{"formula": "NaPN2", "sg": "No. 122", "case": "fixed CuPN2 cell", "xc": "r2SCAN+rVV10", "theoretical smallest direct gap [eV]": 5.016}
{"formula": "rock-salt titanium(IV) carbide", "sg": "No. 225", "case": "+1.5% uniaxial deformation along [110]", "lab value": "unstrained TiC (Fm-3m): volume 10.13 Å³/atom (diffraction)", "xc": "hybrid DFT (HSE06)", "volume [Å³ per atom]": 10.1}
{"formula": "MgScPtRh", "sg": "F-43m", "xc": "hybrid DFT (HSE06)", "remark": "without LO-TO splitting", "highest zone-center phonon frequency [cm⁻¹]": 303}
{"formula": "AgMnO2", "sg": "No. 12", "case": "(100) plane strained biaxially by -1%", "xc": "DFT (PBEsol)", "remark": "not the ground state; without LO-TO splitting", "highest zone-center phonon frequency [cm⁻¹]": 601}
{"formula": "VRh2Cu", "sg": "No. 40", "xc": "DFT (r2SCAN)", "electron-phonon coupling constant λ": 0.292, "electrons' mean free path at 300 K [nm]": 5.567}
{"formula": "Cd4SSeTe2", "sg": "No. 38", "xc": "r2SCAN0", "volume [Å³ per atom]": 30.6}
{"formula": "MgLu2SnO6", "sg": "No. 148", "case": "fixed MgLa2SnO6 cell", "xc": "DFT (r2SCAN)", "static dielectric constant": 15.3}
{"formula": "Cd7Sn", "sg": "Fm-3m", "xc": "DFT (r2SCAN)", "density of states within about 0.2 eV of the Fermi level [states/eV per atom]": 0.336}
{"formula": "Na2In2SiGe3O12", "sg": "No. 1", "xc": "DFT (PBEsol)", "transverse speed of sound in a polycrystal [km/s]": 2.949, "elastic Debye temperature [K]": 423.4}
{"formula": "Sc2RuNi", "sg": "No. 123", "case": "external pressure of 5 GPa", "xc": "DFT (r2SCAN)", "remark": "without LO-TO splitting", "highest zone-center phonon frequency [cm⁻¹]": 336}
{"formula": "HfTiNb2Se8", "sg": "No. 12", "xc": "optB88-vdW", "theoretical band gap [eV]": 0.00}
{"formula": "GdCuO2", "sg": "P63/mmc", "case": "at 3 GPa", "xc": "DFT (PBEsol)", "largest spin moment on one atom [μB]": 6.836}
{"formula": "CoZn3Te4", "sg": "No. 111", "xc": "DFT (r2SCAN)", "formation energy [eV per atom]": -0.42}
{"formula": "Sr2CuZn", "sg": "No. 160", "xc": "r2SCAN+D3(BJ)", "density of states within about 0.2 eV of the Fermi level [states/eV per atom]": 0.662, "mean Fermi velocity [10⁵ m/s]": 5.117, "shear modulus (Hill average) [GPa]": 9.41, "Young's modulus (Hill average) [GPa]": 25.01, "elastic constant C11 [GPa]": 48.84, "elastic constant C12 [GPa]": 25.24}
{"formula": "ordered InSe0.75S0.25", "sg": "No. 6", "xc": "rVV10", "formation energy [eV per atom]": -0.51}
{"formula": "Hf2Pt2AlSb", "sg": "No. 122", "xc": "hybrid DFT (HSE06)", "theoretical band gap [eV]": 1.36}
{"formula": "C2INO", "sg": "No. 2", "xc": "r2SCAN+D3(BJ)", "volume [Å³ per atom]": 21.2}
{"formula": "SbN2Se2", "sg": "C2/m", "xc": "r2SCAN+D3(BJ)", "density of states within about 0.4 eV of the Fermi level [states/eV per atom]": 0.316}
{"formula": "rhombohedral barium metatitanate", "case": "+1.6% biaxial strain parallel to (11-20), zero out-of-plane strain", "xc": "TPSS", "energy relative to the unstrained cell [meV/atom]": 4.957, "mean in-plane stress, positive in tension [GPa]": 4.479}
{"formula": "SrCa5Se6", "sg": "No. 12", "xc": "DFT (r2SCAN)", "volume [Å³ per atom]": 26.9}
{"formula": "iron thiochromite (FeCr2S4)", "sg": "No. 12", "case": "-2.4% biaxial strain parallel to (001), zero out-of-plane strain", "xc": "DFT (PBEsol)", "lowest optical phonon at the zone centre (negative if imaginary) [cm⁻¹]": 178.2}
{"formula": "D022 TaAl3", "sg": "I4/mmm", "case": "+0.75% shear strain between [100] and [001]", "xc": "hybrid DFT (HSE06)", "lowest optical phonon at the zone centre (negative if imaginary) [cm⁻¹]": 165.2}
{"formula": "dialuminum trisulfide (Al2S3)", "sg": "No. 109", "xc": "DFT (r2SCAN)", "remark": "doubtful: two programs disagree under PBEsol", "volume [Å³ per atom]": 24.0}
{"formula": "Mg2NbN3", "sg": "No. 15", "xc": "DFT (r2SCAN)", "theoretical smallest direct gap [eV]": 2.336}
{"formula": "NiSnSb", "sg": "R-3m", "xc": "DFT (PBEsol)", "lowest optical phonon at the zone centre (negative if imaginary) [cm⁻¹]": 75.27, "resistivity from phonons at 300 K (in the basal plane) [μΩ cm]": 19.16, "resistivity from phonons at 300 K (along c) [μΩ cm]": 15.28, "electron-phonon coupling constant λ": 0.451, "electrons' mean free path at 300 K [nm]": 7.046}
{"formula": "TlPbGaH6", "sg": "No. 156", "xc": "PET-MAD-S 1.6 (machine-learned potential)", "remark": "doubtful: the cell is unstable against strain in DFT", "bulk modulus [GPa]": 20}
{"formula": "SrPbHf2O6", "sg": "No. 44", "case": "-1% uniaxial deformation along [001]", "xc": "MACE-MPA-0 (machine-learned potential)", "volume [Å³ per atom]": 14.0}
{"formula": "Ga2AlP2As", "sg": "No. 164", "case": "external pressure of 3 GPa", "xc": "MACE-MPA-0 (machine-learned potential)", "lowest optical phonon at the zone centre (negative if imaginary) [cm⁻¹]": 95.26}
{"formula": "CaCu2Se2", "sg": "No. 164", "xc": "DFT (r2SCAN)", "remark": "without LO-TO splitting", "highest zone-center phonon frequency [cm⁻¹]": 217}
{"formula": "KLiTe", "sg": "P4/nmm", "xc": "hybrid DFT (HSE06)", "theoretical band gap [eV]": 3.29}
{"formula": "LuIrSi3", "sg": "I4mm", "xc": "PBEsol+SOC", "theoretical band gap [eV]": 0.00}
{"formula": "TaIrSi", "sg": "No. 216", "case": "-1.5% uniaxial deformation along [111]", "xc": "DFT (r2SCAN)", "remark": "without LO-TO splitting", "highest zone-center phonon frequency [cm⁻¹]": 302}